Calculated properties

BeMgZn2S4 (space group P-42m), -1.5% biaxial strain in the (100) plane, other dimensions held by MS2 => theoretical electronic band gap 3.51 eV
CsZnBiF6 (space group P312), -1.5% biaxial strain in the (10-10) plane by r2SCAN+D4 => volume per atom 20.4 Å³/atom
yttrium monoantimonide (space group P63/mmc) by DFT-PBEsol => volume per atom 28.4 Å³/atom [experiment: YSb (Fm-3m): volume 29.28 Å³/atom (diffraction)]
Ti4IrAg (space group P4/mmm), at 2 GPa by vdW-DF3-opt2 => volume per atom 15.9 Å³/atom